{"formula": "Zn3CdO2SeS", "sg": "P1", "xc": "SevenNet-0 (machine-learned potential)", "bulk modulus [GPa]": 73}
{"formula": "YHfPt4Al2", "sg": "P-6m2", "xc": "DFT-r2SCAN", "density [g/cm³]": 12.84, "mean distance to the nearest neighbour [Å]": 2.655, "lattice constant a [Å]": 4.279, "lattice constant c [Å]": 8.985, "mean distance from the Hf site to its 14 nearest neighbours [Å]": 3.046}
{"formula": "ordered In0.25Ga0.75P0.25Sb0.5As0.25", "sg": "Pmm2", "case": "uniaxially strained by -3% along [001], zero transverse strain", "xc": "DFT (LDA)", "energy relative to the unstrained cell [meV/atom]": 6.875, "uniaxial stress, positive in tension [GPa]": -2.855}
{"formula": "ZrCuAl5", "sg": "P4/mmm", "xc": "DFT-r2SCAN", "volume [Å³ per atom]": 16.6}
{"formula": "ordered Mg0.5Zn0.5Te", "sg": "I-42d", "xc": "DFT-HSE06", "theoretical smallest direct gap [eV]": 2.684}
{"formula": "SnPbSi", "sg": "P3m1", "xc": "DFT (LDA)", "theoretical band gap [eV]": 0.00}
{"formula": "In5Ni", "sg": "P4/mmm", "xc": "DFT-PBEsol", "formation energy [eV per atom]": 0.00}
{"formula": "La3GaO", "sg": "Pm-3m", "xc": "mBEEF", "volume [Å³ per atom]": 24.8}
{"formula": "Ti2NbIr", "sg": "P4_2/mmc", "xc": "DFT-r2SCAN", "resistivity at 300 K [μΩ cm]": 76.6}
{"formula": "Ta3P5", "sg": "Cmcm", "case": "+3% equibiaxial strain in (010), other strain components zero", "xc": "DFT (LDA)", "density of states within about 0.4 eV of the Fermi level [states/eV per atom]": 0.516}
{"formula": "In6P2AsSb3", "sg": "P3m1", "xc": "DFT-PBEsol", "shear modulus (Hill average) [GPa]": 24.06, "Young's modulus (Hill average) [GPa]": 62.25, "elastic constant C11 [GPa]": 86.88, "elastic constant C12 [GPa]": 33.47, "elastic constant C13 [GPa]": 29.14, "elastic constant C33 [GPa]": 95.83}
{"formula": "BeMn3Te4", "sg": "P3m1", "xc": "DFT-PBEsol", "remark": "not the ground state; without LO-TO splitting", "highest zone-center phonon frequency [cm⁻¹]": 435}
{"formula": "MgLaPd2Si", "sg": "I-4m2", "xc": "MACE-MPA-0 (machine-learned potential)", "elastic constant C44 [GPa]": 24.85, "Poisson's ratio (Hill average)": 0.403, "longitudinal speed of sound in a polycrystal [km/s]": 3.998, "transverse speed of sound in a polycrystal [km/s]": 1.614, "elastic Debye temperature [K]": 200.1}
{"formula": "BiNO2F6", "sg": "Cmmm", "xc": "DFT (LDA)", "remark": "doubtful", "hole mass (harmonic mean over directions) [m_e]": 4.498}
{"formula": "Ba4AsBrCl4", "sg": "Cm", "xc": "DFT-HSE06", "volume [Å³ per atom]": 37.6}
{"formula": "Ac2O3", "sg": "P-3m1", "xc": "HSE06+BSE", "refractive index at 589 nm with excitons": 2.199}
{"formula": "Zn3N2", "sg": "C2/m", "lab value": "Zn3N2 (cubic anti-bixbyite, Ia-3): optical gap = 1.35 eV (film, optical transmittance and reflectance)", "xc": "r²SCAN+D4", "theoretical band gap [eV]": 0.00}
{"formula": "wurtzite BP", "sg": "P6_3mc", "case": "uniaxially strained by +1.6% along [11-20], zero transverse strain", "xc": "PET-OMat-S (machine-learned potential)", "lowest optical phonon at the zone centre (negative if imaginary) [cm⁻¹]": 215.3}
{"formula": "TiCu3Al4", "sg": "P4/mmm", "xc": "SevenNet-l3i5 (machine-learned potential)", "remark": "doubtful: it relaxed to a cell whose proportions differ from the given one's by over 8%", "lowest optical phonon at the zone centre (negative if imaginary) [cm⁻¹]": 35.48}
{"formula": "NbV3Ni8", "sg": "Immm", "xc": "DFT-PBEsol", "remark": "doubtful: it relaxed to a cell whose proportions differ from the given one's by over 8%", "volume [Å³ per atom]": 11.6}
{"formula": "WPtCu", "sg": "P4/nmm", "xc": "r²SCAN-L", "volume [Å³ per atom]": 14.5}
{"formula": "CaCu4P2", "sg": "R-3m", "xc": "HISS", "volume [Å³ per atom]": 15.0}
{"formula": "Sc2Zn", "sg": "I4/mmm", "case": "lattice fixed to that of Hf2Zn", "xc": "TPSS", "density of states within about 0.2 eV of the Fermi level [states/eV per atom]": 1.342, "mean Fermi velocity [10⁵ m/s]": 1.877}
{"formula": "Cs2SrZnBi2", "sg": "P-4m2", "xc": "DFT-r2SCAN", "mean electron effective mass [electron masses]": 0.10}